Simulation summary

With HSE, we obtain for Ba5As2O2 [C2/m] a calculated E_g of 1.72 eV. With an optimally tuned hybrid with spin-orbit coupling, we obtain for lanthanum bismuth oxide (La3BiO6) [Cmcm] a calculated E_g of 4.84 eV. As measured, GaAl2N3 (alloy, P63mc) has a band gap of 4.87 eV (film, optical transmittance and reflectance). With evGW0, we obtain for gallium aluminum nitride (GaAl2N3) [Cm] a calculated E_g of 5.42 eV. With HSE, we obtain for barium lanthanum gold sulfide (BaLaAuS3) [Pnma] a calculated E_g of 2.34 eV. In experiments on CaMnGe2O6 (C2/c), the band gap is 3.44 eV (powder, diffuse reflectance). With r2SCAN+U+rVV10, we obtain for pyroxene CaMnGe2O6 a calculated E_g of 1.85 eV. Calculations on Ga2TeS5 [P1] with G0W0 with spin-orbit coupling yield a calculated E_g of 2.80 eV. Calculations on NdH2Cl [R-3m] with r2SCAN+rVV10 (remark: 4f levels left out) yield a calculated E_g of 2.22 eV. When Tm2S3 (cubic) is measured, the band gap is 2.43 eV. With HSE06+D3, we obtain for Tm2S3 (thulium sesquisulfide) [Pnma] (remark: 4f levels left out) a calculated E_g of 1.22 eV. With r²SCAN, we obtain for Nb4ZnSi [P4/mcc] a calculated E_g of 0.00 eV. With HSE, we obtain for lanthanum scandium telluride (LaScTe3) [Pnma] a calculated E_g of 0.23 eV. Calculations on hafnium niobium oxide (Hf15NbO32) [P1] with HSE yield a calculated E_g of 1.83 eV. With HSE, we obtain for KPO3 (potassium metaphosphate) [Pnma] a calculated E_g of 6.80 eV.